According to CHGNet 0.3.0 (machine-learned potential), plumbic oxide (PbO2) (#87) has an atomic volume of 18.4 Å³ per atom. In experiments on PbO2 (P42/mnm), the volume is 13.88 Å³/atom (diffraction).
According to LDA, Sc4SrBa2O9 (#166) has a ΔHf of -3.83 eV atom⁻¹.
According to HSE06, TaCa2KO5 (#71) has a compression modulus of 119 GPa.
At the HSE06+D3(BJ) level, BiP3O4F4 (#1) shows an atomic volume of 15.5 Å³ per atom.
According to PBEsol, Mo2TaZr (#225) has a ΔHf of -0.05 eV atom⁻¹.
At the PBEsol level, K2RbOCl (#127) shows a direction-averaged hole mass mh (harmonic mean) of 1.065 mₑ, a modulus of rigidity (Hill average) of 11.81 GPa, a Young's modulus E in the Hill approximation of 29.75 GPa, an elastic stiffness constant C11 of 31.67 GPa, an elastic stiffness constant C12 of 14.58 GPa and an elastic stiffness constant C13 of 11.29 GPa.
According to PET-OMat-S+D3(BJ) (machine-learned potential), As2SSe2 (#12) has an atomic volume of 21.8 Å³ per atom.
At the G0W0+BSE level, AuC2N3 (#63) shows an index of refraction n at a wavelength of 589 nm accounting for electron-hole attraction of 2.441.
At the HSE06 level, In3Te2S2 (#12) shows a N(E) within ~0.4 eV of EF of 0.201 states/eV per atom.
According to HSE06, Pb2CuZnO4 (P4/mmm) has a calculated band-gap energy of 0.00 eV.
According to r2SCAN, PbPdCl6 (#166) has a mass density of 3.804 g/cm3, a mean nearest-neighbour distance of 2.409 angstrom, a cell length a of 10.49 angstrom, a c-axis lattice parameter of 7.237 angstrom and a mean distance between the Cl site and its first-shell neighbors of 2.333 angstrom.
According to HISS, NbRh3 (Pm-3m) (-3% biaxial strain in the (111) plane) has a calculated band-gap energy of 0.00 eV.
At the LDA level, Hf3TaRh2 (P4/mmm) (remark: doubtful: it includes the strain energy of another functional's geometry) shows a ΔHf of -0.60 eV atom⁻¹.
According to PBEsol, Rh4Zr4As3P (#215) has a static relative permittivity of 22.5.
At the HSE06 level, PdNi3 (#139) (using the Pt3Pd cell parameters) shows a N(E) within ~0.2 eV of EF of 0.579 states/eV per atom, a spin polarization near EF of -63.04 % and a maximum local spin moment of 1.246 Bohr magnetons.
At the PBEsol level, Ba4PbO5 (I4) (remark: without LO-TO splitting) shows an ω_max(Γ) of 375 cm⁻¹.
According to r2SCAN+rVV10, AuTa (#123) has a ΔHf of -0.05 eV atom⁻¹.
According to r2SCAN+D3(BJ)-ATM, ZrSn2S3Se3 (P3m1) (-1% biaxial strain in the (0001) plane) has an energy difference ΔE with respect to the unstrained lattice of 2.366 meV/atom and a mean in-plane stress σ∥ (positive = tensile) of -1.556 GPa.
At the r2SCAN+D3(BJ) level, CdZn3S4 (Amm2) shows a static relative permittivity of 8.6.
At the LDA level, SrCo2In2 (I4/mmm) shows a calculated band-gap energy of 0.00 eV.
According to BEEF-vdW, thallium bismuth ditelluride (TlBiTe2) (#160) has an atomic volume of 38.2 Å³ per atom.
At the r2SCAN level, W3Ti2 (#166) (biaxial ε∥ = +2%, (0001) plane) shows a cell length a of 4.574 angstrom, a c-axis lattice parameter of 13.44 angstrom, a mass density of 13.24 g/cm3, a mean nearest-neighbour distance of 2.665 angstrom, a min. W–1NN distance of 2.597 angstrom and a longest W–X distance (X = first-shell neighbor) of 2.804 angstrom.
According to PET-MAD-S 1.6 (machine-learned potential), SnIr7 (#225) has an atomic volume of 14.7 Å³ per atom.
At the r2SCAN level, V4CoTiHf2Ge4 (#38) shows a lowest Γ-point phonon frequency excluding acoustic modes (imaginary reported as negative) of -35.33 cm⁻¹.
According to MACE-MPA-0 (machine-learned potential), TiNbMoAl (P4mm) has a compression modulus of 153 GPa.
At the PBEsol level, ordered Hf0.5Zr0.5Cu (#99) (using the HfZrAg2 cell parameters) shows an in-plane ρλ product of 10.78 10⁻¹⁶ Ω m² and a ρλ figure of merit for c-axis transport of 17.03 10⁻¹⁶ Ω m².
According to HSE06, Cu3V (#221) has an atomic volume of 13.3 Å³ per atom.
At the WC level, AgPt2Pd2Eu (#44) shows a calculated band-gap energy of 0.00 eV.
At the PBEsol level, Zn2PdNb (#123) (remark: doubtful: it relaxed to a cell whose proportions differ from the given one's by over 8%; without LO-TO splitting) shows an ω_max(Γ) of 228 cm⁻¹.
According to r2SCAN, CuIrRu (#129) has a cell length a of 2.695 angstrom, a c-axis lattice parameter of 10.88 angstrom, a mass density of 15.01 g/cm3 and a mean nearest-neighbour distance of 2.581 angstrom.
According to HSE06, Zn3PCl3 (Pm) has an electron effective mass of 0.29 mₑ.
At the r2SCAN level, AlInBAs3 (#31) shows a mass density of 4.950 g/cm3, a mean nearest-neighbour distance of 2.279 angstrom, a cell length a of 3.877 angstrom, a b of 11.87 angstrom, a c-axis lattice parameter of 5.500 angstrom and a mean distance between the As site and its first-shell neighbors of 2.327 angstrom.